GGA-PBEsol run on PbTiO3 in P21/m, +3% biaxial strain in the (100) plane, other dimensions held (remark: without LO-TO splitting) finished: ω_max(Γ) = 785 1/cm; vs lab value: unstrained PbTiO3 (tetragonal, P4mm): highest zone-centre phonon = 794 cm⁻¹ (single crystal, A1(LO3) mode, Raman)
MACE-MPA-0 (machine-learned potential) run on Na3Ta2BiO9 in P-3m1 finished: lowest ω_opt(Γ) (< 0 if imaginary) = -98.04 1/cm
HSE06+D3 run on GaBrI2 in No. 8 (remark: without LO-TO splitting) finished: ω_max(Γ) = 303 1/cm
r2SCAN+D3(BJ) run on Sn4S6TeSe in No. 1 finished: V/N = 25.3 Å^3/atom
SevenNet-l3i5 (machine-learned potential) run on Lu3S4 in C2/m finished: K0 = 61 GPa
r²SCAN run on silver manganese gallium telluride AgMn2GaTe4 in No. 121, same cell size and shape as AgMn2InTe4 finished: maximum atom-resolved spin moment = 4.510 μB
r2SCAN+D3(BJ)-ATM run on Cd5SeTe4 in No. 160 finished: theoretical bandgap = 0.86 eV; vs lab value: Cd5SeTe4 (alloy, F-43m): band gap = 1.43 eV (photoluminescence)
GAM run on cobalt aluminum lead silicide Co2Al2PbSi in No. 74 finished: formation energy from the elements = 0.11 eV atom⁻¹